Computed values

Al7CuRu8 [No. 139], (001) biaxial strain, ε = +0.5% | r2SCAN meta-GGA | calculated band gap: 0.00 eV
Y2GaAs3 [No. 63], P = 6 GPa | WC | density of states within about 0.4 eV of the Fermi level: 0.209 states/eV per atom
AlGaNAs [No. 156], uniaxially strained by -0.75% along [0001] | GGA-PBE | mean transverse strain: 0.175 %
cubic perovskite ZnRbF3 [No. 221], (111) biaxial strain, ε = +1% | WC+SOC (remark: doubtful) | hole mass (harmonic mean over directions): 1.158 m_e
Sn3P2 [No. 224] | GGA-PBEsol | density: 5.026 g/cm³ | mean distance to the nearest neighbour: 2.820 Å | lattice constant a: 6.513 Å | mean distance from the P site to its 6 nearest neighbours: 2.820 Å
WGe2 [No. 139], P = 4.5 GPa | PW91 | density of states within about 0.2 eV of the Fermi level: 0.265 states/eV per atom | mean Fermi velocity: 4.666 10⁵ m/s
PrFeS3 [Pm-3m] | GGA-PBEsol | density: 5.411 g/cm³ | mean distance to the nearest neighbour: 2.425 Å | lattice constant a: 4.480 Å | mean distance from the Pr site to its 12 nearest neighbours: 3.168 Å
CaLi2Si2O6 [No. 148] | GGA-PBE | hole mass (harmonic mean over directions): 3.768 m_e
PbS, sheet | GGA-PBEsol | electron affinity: 2.90 eV
hexagonal CdTe | HSE06@PBE | calculated band gap: 1.29 eV [experimental value: CdTe (wurtzite, P63mc): band gap = 1.53 eV (nanostructure, micro-photoluminescence)]
CuPtSb [F-43m] | GGA-PBE | bulk modulus: 116 GPa
GaS, freestanding sheet | GGA-PBE | electron affinity: 3.94 eV